Experiment gives NaN3 (R-3m) an electronic permittivity of 2.2, a refractive index of 1.52 (along c) and a size of the birefringence of 0.36 (at 589 nm). DFT-PBEsol predicts that NaN3 [R-3m] (started as R-3m) has a min. optical phonon freq. at Γ (imag. as negative) of 123.9 1/cm, a mean high-frequency relative permittivity of 2.350, a zero-frequency electronic refractive index (directional average) of 1.533 and a birefringence (n_e − n_o) of 0.430.
MS2 predicts that half-Heusler TiNiSi has a m_e* of 0.85 m_0.
DFT-PBE gives BaSr [P4/mmm] a density of states within about 0.4 eV of the Fermi energy of 1.604 states/eV per atom.
DFT (LDA) predicts that PbTe [P-6m2] has a density of states within about 0.2 eV of the Fermi energy of 0.322 states/eV per atom and a Fermi-surface average of v_F of 5.088 10⁵ m/s.
DFT-r2SCAN gives WMoIrCu [Pmm2] a cell volume per atom of 14.3 Å³ per atom.
In experiments on Sn (I41/amd) at ambient pressure, the volume is 27.05 Å³/atom (diffraction). DFT-PBEsol predicts that white tin (tin) (external pressure of 3 GPa) has a cell volume per atom of 25.6 Å³ per atom.
DFT-PBE predicts that RbW3 [Fm-3m] (remark: doubtful: the cell and its end members may not have kept one structure) has an enthalpy of mixing ΔH_mix with respect to pure Im-3m rubidium and Im-3m tungsten of 2075 meV atom⁻¹.
DFT-r2SCAN gives Nb2Si [P-3m1] a resistivity ρ at 300 K of 17.0 μΩ·cm.
In the lab, LiAl3 (Pm-3m) shows a = 4.01 Å (δ' (L1_2), precipitate in Al-Li alloys). DFT-PBEsol predicts that delta′-LiAl3 [Pm-3m] has a mass per unit volume of 2.276 g/cm^3, an avg. NN distance r_NN of 2.830 Å, a length of lattice vector a of 4.002 Å and a mean Al-site bond distance (CN = 12) of 2.830 Å.
Experimentally, ZrB2 (P6/mmm) has a volume of 10.18 Å³/atom (diffraction). SCAN gives AlB2-type zirconium diboride a cell volume per atom of 10.2 Å³ per atom.
MACE-MPA-0 (machine-learned potential) predicts that tetragonal Zn2STe [P-4m2] ((001) biaxial strain, ε = +3%) has a cell volume per atom of 25.5 Å³ per atom.
When Ti (P63/mmc) is measured, the volume is 17.64 Å³/atom (diffraction). DFT-PBEsol gives Ti [Fm-3m] a cell volume per atom of 16.7 Å³ per atom.
DFT-PBE predicts that NiAs-type IrSn (+1.6% (0001) biaxial strain, out-of-plane dimension fixed) has a density of states within about 0.2 eV of the Fermi energy of 0.447 states/eV per atom, a Fermi-surface average of v_F of 7.077 10⁵ m/s, a strain energy E_s of 9.685 meV atom⁻¹ and a mean in-plane stress σ_∥ (positive = tensile) of 4.805 GPa.
DFT-PBEsol predicts that hexagonal lanthanum oxysulfide has a hole conductivity effective mass (directional harmonic mean) of 1.556 m_0.
GW (G0W0 from PBE) gives tetragonal AlB2P2As [I-4m2] a calculated smallest valence-to-conduction band gap at the same k-point of 1.432 eV.
PET-OMAD-S (machine-learned potential) predicts that trigonal MgZn2Te3 [P3m1] has a C44 of 15.09 GPa, a Voigt-Reuss-Hill Poisson ratio ν_VRH of 0.317, an isotropic aggregate V_P of 3.654 km s⁻¹, a polycrystalline transverse sound velocity of 1.892 km s⁻¹ and a θ_D from elastic constants of 203.7 K.
When KBiS2 (R-3m) is measured, a = 4.12, c = 22.09 Å (single crystal, single-crystal X-ray diffraction). DFT-PBEsol predicts that alpha-NaFeO2-type potassium bismuth sulfide has a length of lattice vector a of 4.089 Å, a length of lattice vector c of 22.03 Å, a mass per unit volume of 4.875 g/cm^3 and an avg. NN distance r_NN of 2.916 Å.
DFT-PBEsol predicts that hexagonal LaZn5 [P6/mmm] (remark: without LO-TO splitting) has a highest phonon wavenumber at q = 0 (without LO–TO splitting) of 219 1/cm.
Measurements on unstrained Li2S (Fm-3m) find a highest zone-centre phonon of 373 cm⁻¹ (powder, Raman spectroscopy). PET-MAD-S 1.6 (machine-learned potential) gives antifluorite lithium sulphide ((110) biaxial strain, ε = +1.5%) (remark: without LO-TO splitting) a highest phonon wavenumber at q = 0 (without LO–TO splitting) of 369 1/cm.
In the lab, unstrained BAs (zincblende, F-43m) shows a thermal conductivity of 11.4 W/(cm K), or 1140 W/(m K) and a thermal conductivity of 1300 W/(m K) (single crystal, 298 K, nearly defect-free). DFT-PBEsol gives cubic boron arsenide [F-43m] ((001) biaxial strain, ε = +1.5%) a min. optical phonon freq. at Γ (imag. as negative) of 675.4 1/cm, a Tr(κ_L)/3 at 300 K of 1123 W/m·K, a lattice thermal conductivity perpendicular to the c axis at 300 K of 1130 W/m·K, a c-axis lattice thermal conductivity at 300 K of 1110 W/m·K and a κ_l,avg (300 K, no isotope scattering) of 1281 W/m·K.
In the lab, unstrained La (Fm-3m) shows a band gap of 0 eV (a metal, no gap). DFT-PBE predicts that fcc lanthanum [Fm-3m] ((001) biaxial strain, ε = -1%) has a calculated bandgap of 0.00 eV.
DFT-PBE predicts that layered perovskite strontium orthotitanate (-3% (001) biaxial strain, out-of-plane dimension fixed) (remark: doubtful) has a hole conductivity effective mass (directional harmonic mean) of 1.404 m_0.
Experimentally, unstrained SiC (cubic, F-43m) has a smallest direct gap of 6.0 eV (300 K). TPSS gives β-silicon carbide (ε_[001] = -3%, uniaxial) a calculated smallest valence-to-conduction band gap at the same k-point of 4.587 eV.
DFT (LDA) gives cubic Cs3NaCl4 [Pm-3m] a mean high-frequency relative permittivity of 2.626, a zero-frequency electronic refractive index (directional average) of 1.620 and a birefringence (n_e − n_o) of 0.000.
DFT-PBEsol gives tetragonal PtCuAl4 [I422] an E_form of -0.46 eV per atom.
DFT-PBE gives tetragonal CdZn2SSe2 [I-4m2] a hole conductivity effective mass (directional harmonic mean) of 0.237 m_0, a Hill-averaged shear modulus G_H of 23.21 GPa, an aggregate Young's modulus Y (VRH) of 61.23 GPa, a C11 of 93.43 GPa and a C12 of 27.56 GPa.
In the lab, unstrained C (diamond, Fd-3m) shows a band gap of 5.4 eV (300 K). DFT-PBE gives C [R-3m] (-3% biaxial strain in the (0001) plane, other dimensions held) a calculated bandgap of 0.00 eV.
DFT-PBEsol predicts that tetragonal TaNbRu2 [P4/mmm] has a min. optical phonon freq. at Γ (imag. as negative) of 110.0 1/cm.
PET-OMat-S (machine-learned potential) gives trigonal ZrWN [P3m1] (keeping the ZrWC lattice) a C44 of 59.85 GPa, a Voigt-Reuss-Hill Poisson ratio ν_VRH of 0.319, an isotropic aggregate V_P of 5.135 km s⁻¹, a polycrystalline transverse sound velocity of 2.646 km s⁻¹ and a θ_D from elastic constants of 362.1 K.
DFT-HSE06 gives antifluorite lithium telluride [Fm-3m] (ε_[111] = +2.4%, uniaxial) a calculated bandgap of 3.55 eV.
When unstrained Ti2Cd (I4/mmm) is measured, a = 2.865, c = 13.42 Å (powder, X-ray diffraction). DFT-PBEsol gives tetragonal Ti2Cd [I4/mmm] ((001) biaxial strain, ε = +0.8%) a length of lattice vector a of 2.839 Å, a length of lattice vector c of 13.21 Å, a mass per unit volume of 6.494 g/cm^3, an avg. NN distance r_NN of 2.808 Å, a shortest Ti–X distance (X in the first shell) of 2.792 Å and a largest Ti–ligand distance in the first coordination shell of 3.076 Å.
Experiment gives unstrained LaAl2Ge2 (P-3m1) a volume of 22.43 Å³/atom (diffraction). DFT-PBEsol predicts that trigonal LaAl2Ge2 [P-3m1] (ε_[0001] = +2%, uniaxial) has a cell volume per atom of 22.1 Å³ per atom.